rock-salt barium selenide was studied in HSE06+D3, where its calculated E_gap equals 2.74 eV. Measurements on BaSe (Fm-3m) find a band gap of 3.42 eV (NaCl type, single crystal, 2 K, indirect, X conduction band to Gamma valence band).
Within r2SCAN meta-GGA, pyrochlore neodymium zirconate is found to have a volume per atom of 13.9 Å^3/atom. Experiment gives it a volume of 13.86 Å³/atom (diffraction).
Within vdW-DF3-opt2, orthorhombic perovskite silver niobate (Pbcm) is found to have a lattice constant a of 5.558 Å, a unit cell dimension b of 5.631 Å and a unit-cell parameter c of 15.606 Å. As measured, it has a = 5.546, b = 5.603, c = 15.636 Å (292 K, diffraction, on the paper's own axes).
In6S7 (P21/m) was studied in vdW-DF2, where its lattice constant a equals 9.559 Å, its unit cell dimension b equals 4.072 Å, its unit-cell parameter c equals 18.071 Å and its ∠(a, c) equals 102.44 deg. In experiments on In6S7 (P21/m), a = 9.088 Å (on the paper's own axes).
CuSO4·5H2O (P-1) was studied in MS2, where its spin contribution to the Cu magnetic moment equals 0.77 μ_B.
Within HSEsol, Ba2YCu3O7 (Pmmm) is found to have a spin contribution to the Cu magnetic moment of 0.64 μ_B.
Within PBE0, L10 iron platinum is found to have a spin contribution to the Fe magnetic moment of 3.52 μ_B and a spin contribution to the Pt magnetic moment of 0.00 μ_B. As measured, it has an ordered moment of 2.8 μB (for Fe, by neutron diffraction, on a bulk sample).
Within RPBE, V₂GeC (P6₃/mmc) is found to have a C33 of 269 GPa, a C44 of 129 GPa and a C66 of 85.6 GPa.
boron carbide (B₄C) (Cm) was studied in r2SCAN+D4, where its polycrystalline shear modulus G equals 216 GPa, its isotropic Young's modulus equals 502 GPa and its isotropic Poisson's ratio equals 0.161. In experiments on B4C (R-3m), the shear modulus is 188 GPa (ceramic, hot-pressed, 99.6% dense, resonance frequency), the Young's modulus is 448 GPa (293 K) and the Poisson's ratio is 0.165 (ceramic).
Within r2SCAN+D4, Zn₂MoO₄(TeO₃) (P2₁) is found to have a lattice constant a of 5.153 Å, a unit cell dimension b of 8.314 Å, a unit-cell parameter c of 7.220 Å and a ∠(a, c) of 99.07 deg.
trippkeite copper(II) metaarsenite was studied in SCAN, where its C33 equals 168 GPa, its C44 equals 15.7 GPa and its C66 equals 26.2 GPa.
Re₂C (rhenium carbide) (P6₃/mmc) was studied in optB88-vdW, where its lattice constant a equals 2.866 Å and its unit-cell parameter c equals 9.904 Å. Experimentally, Re2C (P63/mmc) has a = 2.842, c = 9.858 Å (powder XRD).
Within r2SCANh, Fe₄O₅ (iron oxide) (Cmcm) is found to have a C33 of 295 GPa, a C44 of 87.7 GPa and a C66 of 94.1 GPa.
alpha-thorium dicarbide was studied in HSE06 hybrid DFT, where its volume per atom equals 15.5 Å^3/atom. When it is measured, the volume is 14.69 Å³/atom (diffraction).
NaCeP₂Se₆ (P2₁/c) was studied in r2SCAN meta-GGA, where its binding energy per atom relative to free atoms equals 3.63 eV/atom.
Within r2SCAN+D3, AlB2-type manganese diboride (P6/mmm) is found to have a speed of sound for longitudinal waves of 8.90 km/s, a transverse speed of sound of 5.62 km/s and a Debye temperature (ΘD) of 918 K. As measured, it has a Debye temperature of 632 K (calorimetric, low-temperature specific heat).
Within revPBE, ilmenite FeTiO3 (R-3) is found to have a volume per atom of 10.8 Å^3/atom. Experimentally, it has a volume of 10.53 Å³/atom (diffraction).
Within HSE06 hybrid DFT, orthorhombic BeSiN2 (Pna21) is found to have a calculated smallest direct gap of 6.66 eV.
Within vdW-DF-cx, K₃CdB₅O₁₀ (P2₁/c) is found to have a volume per atom of 13.7 Å^3/atom. Measurements on it find a volume of 13.75 Å³/atom (296 K, diffraction).
Within PBE+U, cubic sodium tungstate (remark: of the electrons alone, at long wavelengths) is found to have a n of 1.67 and a birefringence of 0.000. Measurements on it find a refractive index of 1.679 (powder, at 589 nm, grain immersion).
Co₂TiSi (cobalt titanium silicide) (Fm-3m) was studied in DFT (PBE), where its ΔHf equals -0.67 eV/atom. As measured, it has a formation enthalpy of -245.6 kJ/mol, or -0.6364 eV/atom (powder, 298 K, high-temperature direct synthesis calorimetry).
Within PBE+D3, calcite (calcium carbonate) is found to have a ΔHf of -2.33 eV/atom. Experiment gives it a formation enthalpy of -1207.6 kJ/mol (298 K).
perovskite KNiF3 (Pm-3m) was studied in r2SCANh, where its polycrystalline shear modulus G equals 47.9 GPa, its isotropic Young's modulus equals 122 GPa, its isotropic Poisson's ratio equals 0.276, its C11 equals 175 GPa, its C12 equals 49.3 GPa and its C13 equals 49.3 GPa. Experiment gives it a shear modulus of 45.6 GPa (perovskite, 298 K, Hill average of measured single-crystal constants, ultrasonic pulse) and a Poisson's ratio of 0.273 (perovskite, 298 K, Hill average of measured single-crystal constants, ultrasonic pulse).
Within DFT (PBEsol), Heusler Pd₂HfIn is found to have a lattice constant a of 6.501 Å. As measured, it has a = 6.53 Å (polycrystal, powder XRD).